First-principles data

Rb6Sr3P4S16 in I-4c2 was studied in r2SCAN+rVV10, where its atomic volume equals 27.4 Å³/atom.
Within PBEsol, GaN: GaN with 1 C, 1 Si and 2 H added, and 1 Ga removed, in charge state +2, structure 377bdc is found to have an energy relative to the starting structure of -4.07 eV.
Within r²SCAN, the (10-12) surface of Ni2TiAl in P63/mmc (no spin) is found to have a surface formation energy of 2.19 J m⁻².
Within r²SCAN, Zr2AlGeBi2 in P-4m2 is found to have a crystal density of 8.54 g/cc, a formation energy with respect to competing phases of 160 meV per atom, a cohesive energy of 4.28 eV per atom and an electronic DOS g(E_F) of 0.54 per eV per atom.
α-Zr2N2S was studied in r²SCAN, where its atomic volume equals 14.6 Å³/atom. Experimentally, it has a volume of 14.43 Å³/atom (diffraction).
Within PBEsol, Ag2SnCl6 in P-31m is found to have a magnetic moment per atom of 0.00 Bohr magnetons per atom.
Within r2SCAN+rVV10, Hg2Br2ClF in Cm is found to have an effective mass of electrons of 0.46 mₑ.
Gd3Sc3OsPd2 in P-62m was studied in r²SCAN, where its max. atomic moment equals 7.23 Bohr magnetons, its magnetization equals 1.34 T, its abs((N_↑ − N_↓)/(N_↑ + N_↓)) at E_F equals 28 % and its lowest energy among non-FM spin configurations, referenced to FM equals 56 meV per magnetic atom.
NpO3 in I4/mcm was studied in r²SCAN, where its formation energy from the elements equals -2.94 eV per atom.
Within PBEsol, BN: monolayer hexagonal BN with 2 B removed, structure 0ea79a is found to have an energy relative to the starting structure of -1.69 eV.
Within r²SCAN, BaPd2Ge in Pmmn is found to have a theoretical bandgap of 0.00 eV.
Li2BaPd2 in I4/mmm was studied in r²SCAN, where its crystal density equals 5.64 g/cc, its formation energy with respect to competing phases equals 26 meV per atom, its cohesive energy equals 3.09 eV per atom and its electronic DOS g(E_F) equals 0.17 per eV per atom.